Computed values

TiSiO4 (P-421m)
functional: rigid-ion Morse (force field)
lowest ω_opt(Γ) (< 0 if imaginary): 159.2 cm^-1

Ir2GeSi (P4/mmm)
functional: PET-OMat-S (machine-learned potential)
lowest ω_opt(Γ) (< 0 if imaginary): -41.92 cm^-1

CsAlO2 (Fd-3m)
functional: GGA-PBEsol
lowest ω_opt(Γ) (< 0 if imaginary): -47.28 cm^-1
average high-frequency dielectric constant: 3.310
direction-averaged n(0): 1.819
signed birefringence (nε − nω): 0.000

YScF6 (P-3m1)
functional: SevenNet-l3i5+D3(BJ) (machine-learned potential)
lowest ω_opt(Γ) (< 0 if imaginary): 51.76 cm^-1

Sc2GaN3 (I4/mmm), ε_[001] = -2.4%, uniaxial
functional: PET-OMat-S (machine-learned potential)
lowest ω_opt(Γ) (< 0 if imaginary): -102.5 cm^-1

w-BN
functional: LDA
lowest ω_opt(Γ) (< 0 if imaginary): 476.4 cm^-1
average high-frequency dielectric constant: 4.578
direction-averaged n(0): 2.140
signed birefringence (nε − nω): 0.035
experiment: BN (hexagonal layered (hBN), P63/mmc): size of the birefringence = 0.9 (single crystal, at 250 nm, optically negative, imaging spectroscopic ellipsometry); BN (phase not stated): electronic permittivity = 4.5, refractive index = 2.117 (at 589 nm, cation coordination 4, mean if anisotropic)

Hf2Mo3N5 (I4/mmm)
functional: MACE-MPA-0 (machine-learned potential)
lowest ω_opt(Γ) (< 0 if imaginary): -31.64 cm^-1

WMo (R-3m), at 9 GPa
functional: GGA-PBEsol
lowest ω_opt(Γ) (< 0 if imaginary): 140.0 cm^-1

GeSi11 (Pmm2), +2% uniaxial strain along [010]
functional: MACE-MPA-0 (machine-learned potential)
lowest ω_opt(Γ) (< 0 if imaginary): 90.15 cm^-1

MoSe2, nanosheet, in-plane uniaxial ε = +2.4%, ⊥ shortest lattice translation
functional: LDA
lowest ω_opt(Γ) (< 0 if imaginary): 168.7 cm^-1

half-Heusler ZrCoBi, +1.5% strain along [110], no Poisson relaxation
functional: PET-OMAD-S (machine-learned potential)
lowest ω_opt(Γ) (< 0 if imaginary): 170.8 cm^-1

NaBeAs (F-43m)
functional: AM05
remark: doubtful
lowest ω_opt(Γ) (< 0 if imaginary): 248.0 cm^-1

InGaS2 (P63mc)
functional: PBE+D3
lowest ω_opt(Γ) (< 0 if imaginary): 18.07 cm^-1

SiGe (P-6m2), under biaxial strain of +1.6% in the (10-10) plane
functional: LDA
lowest ω_opt(Γ) (< 0 if imaginary): 56.18 cm^-1

Sc4In3N7 (C2/m), ε_[010] = -1%, uniaxial
functional: GGA-PBE
lowest ω_opt(Γ) (< 0 if imaginary): 124.8 cm^-1
average high-frequency dielectric constant: 9.608
direction-averaged n(0): 3.100

anti-CdI2-type Ta2C, +2% biaxial strain in (0001), no Poisson relaxation
functional: GGA-PBE
lowest ω_opt(Γ) (< 0 if imaginary): 115.1 cm^-1